First-principles data

Calculations on ScAlN2 in P4/mmm (+2% uniaxial strain along [100]) with GGA-PBEsol yield a computed bandgap energy of 0.6 eV.
Calculations on InGaSeTe in Ima2 (biaxially strained by -0.75% in the (001) plane) with r²SCAN yield a computed bandgap energy of 0.0 eV.
Experimentally, Si0.5Ge0.5 (alloy, amorphous) has an optical gap of 1.45 eV (film, hydrogenated a-Si,Ge:H, about 50 at.% Ge, glow discharge, Tauc plot). Calculations on zinc blende Si0.5Ge0.5 with GW (G0W0@PBE) yield a computed bandgap energy of 1.0 eV.
Calculations on NbMoPt6 in P-6m2 (ε_[0001] = -1%, uniaxial) with r²SCAN yield a computed bandgap energy of 0.0 eV.
With HSE, we obtain for ordered Sn0.5Si0.5O2 in P-6m2 (cell parameters taken from TiSiO4) a computed bandgap energy of 5.3 eV.
With PBE+D3(BJ), we obtain for In4Ga4SSe7 in P3m1 (biaxially strained by -0.75% in the (0001) plane) a computed bandgap energy of 0.6 eV.
With PW91, we obtain for NbSiC2 in P63mc a computed bandgap energy of 0.0 eV.
Calculations on GeSi5 in P3m1 with HSE yield a computed bandgap energy of 1.1 eV.
In the lab, unstrained TiO2 (rutile, P42/mnm) shows a band gap of 3.0 eV. With r²SCAN0, we obtain for rutile titanium(IV) oxide in P42/mnm (+2.4% equibiaxial strain in (100), other strain components zero) a computed bandgap energy of 4.3 eV.
Calculations on WO2 (tungsten(IV) oxide) in P63/mmc with HSE yield a computed bandgap energy of 1.5 eV.
Calculations on Sn3Sb4 in Fd-3m (at 3 GPa) with BLYP yield a computed bandgap energy of 0.0 eV.
Calculations on Fe5Co4Pd in P4/mmm (biaxially strained by +2% in the (001) plane) with vdW-DF-C09 yield a computed bandgap energy of 0.0 eV.
With GGA-PBEsol, we obtain for ordered TiSi0.75Ge0.25 in P2/m (ε = +1.6% along [001], all other strain components zero) a computed bandgap energy of 0.0 eV.
Calculations on ZrMoCS in P63mc (P3m1 order with 100% unlike pairs) with GGA-PBEsol yield a computed bandgap energy of 0.0 eV.
Calculations on ZrCd2 in I4/mmm (biaxially strained by -3% in the (001) plane) with GGA-PBE yield a computed bandgap energy of 0.0 eV.
Measurements on unstrained K2Hg3Ge2S8 (monoclinic, C2) find a band gap of 2.7 eV. With PBE0@PBE, we obtain for K2Hg3Ge2S8 in C2 (+3.38% [001]/[010] shear strain) a computed bandgap energy of 3.1 eV.
Calculations on GeSiO4 in Cmmm with WC yield a computed bandgap energy of 3.0 eV.
Experimentally, GeO2 (rutile, P42/mnm) has an optical gap of 5.35 eV (direct-allowed transition). Calculations on GeO2 in Cc with HSE06@PBE yield a computed bandgap energy of 5.2 eV.
With PBE+D3(BJ), we obtain for ReWS4 in Pm (ε_[100] = +1.5%, uniaxial) a computed bandgap energy of 0.0 eV.
With GGA-PBEsol, we obtain for ordered Al0.75Ga0.25Bi in P-43m a computed bandgap energy of 0.0 eV.
With GGA-PBE, we obtain for TiSiO4 in R3m a computed bandgap energy of 3.7 eV.
With optB86b-vdW, we obtain for alpha-sodium ferrite (remark: not the ground state) a computed bandgap energy of 0.0 eV.
As measured, SrZnO2 (Pnma) has a band gap of 3.95 eV (nanostructure, optical absorption edge). With GLLB-SC, we obtain for SrZnO2 (strontium zincate) in P3m1 (at 0.5 GPa) a computed bandgap energy of 3.3 eV.
When unstrained CrVO4 (orthorhombic CrVO4-type (phase III), Cmcm) is measured, the band gap is 2.62 eV (powder, 300 K, optical absorption). With GGA-PBE, we obtain for CrVO4 (chromium(III) vanadate) in P-421m (biaxially strained by -2.4% in the (100) plane) a computed bandgap energy of 0.0 eV.
With LDA (VWN), we obtain for SnMoS4 in P-6m2 (-2% biaxial strain in the (0001) plane) (remark: doubtful: the gap is so narrow that the bands may be crossed or inverted) a computed bandgap energy of 0.0 eV.
With HSE, we obtain for ordered Cd0.5Zn0.5S in P3m1 a computed bandgap energy of 2.4 eV.
With GGA-PBE, we obtain for TaMoN in P4/nmm (-2.25% biaxial strain in the (110) plane) a computed bandgap energy of 0.0 eV.
With GW (G0W0@PBE), we obtain for CuAu-ordered Ga0.5Al0.5N a computed bandgap energy of 4.1 eV.
In the lab, unstrained Ag2SO4 (orthorhombic, Fddd) shows a band gap of 3.86 eV (powder, 300 K, UV-vis-NIR diffuse reflectance). Calculations on orthorhombic disilver sulfate in Fddd (biaxially strained by -1% in the (100) plane) with mBJ yield a computed bandgap energy of 3.4 eV.
Calculations on ordered Mg0.5Cd0.5S in P3m1 with HSE06@PBE yield a computed bandgap energy of 2.8 eV.
Calculations on a sheet of GeSb2Se2Te2 (+2.4% biaxial strain in its plane) with HSEsol yield a computed bandgap energy of 0.6 eV.
With HSEsol, we obtain for KMgNiO6I in P312 (biaxially strained by +2.4% in the (0001) plane) a computed bandgap energy of 3.8 eV.